Q: What does HSE06 hybrid DFT give for KZnBe3F9 in P-6c2?
A: The computed band gap is 8.8 eV.

Task: estimate the r²SCAN+rVV10 result for aluminium chloride (AlCl3) in C2/m.
Answer: computed band gap 5.9 eV

Q: What does r²SCAN+rVV10 give for Sr2ScNbO6 in P21/c?
A: The computed band gap is 3.5 eV.

Q: What does HSE06+D3 give for Bi2Te2Se in R-3m?
A: The computed band gap is 0.4 eV.
In experiments on Bi2Te2Se (R-3m), the band gap is 0.29 eV (maximum of Bi2Te3-Bi2Se3 alloy series, near this composition).

Q: What does r²SCAN+rVV10 give for intermetallic Ca3Au2Bi in Pnma?
A: The computed band gap is 0.0 eV.

Task: estimate the r2SCAN meta-GGA result for intermetallic Fe5Ga in Cmmm.
Answer: computed band gap 0.0 eV

Q: What does HSE06 hybrid DFT give for scheelite-type calcium molybdate?
A: The computed band gap is 5.1 eV.
In experiments on CaMoO4 (I41/a), the band gap is 4.5 eV (tetragonal scheelite, single crystal, optical absorption).

Q: What does HSE06 hybrid DFT give for SnV4O12 in C2?
A: The computed band gap is 4.2 eV.

Q: What does r2SCAN meta-GGA give for L12 Al3Ho (remark: 4f levels left out)?
A: The computed band gap is 0.0 eV.

Q: What does HSE06 hybrid DFT give for In3AgAs2Se2 in P-4m2?
A: The computed band gap is 0.5 eV.

Q: What does r2SCAN meta-GGA give for stannous phosphate (Sn3(PO4)2) in P21/c?
A: The computed band gap is 3.8 eV.

Q: What does r2SCAN meta-GGA give for intermetallic BaRhCd in Pnma?
A: The computed band gap is 0.0 eV.